## ZnCu₂Sr₂O₂S₂ (space group I4/mmm)
HSE06 hybrid DFT results
calculated band gap E_g: 2.29 eV
experiment: band gap 2.7 eV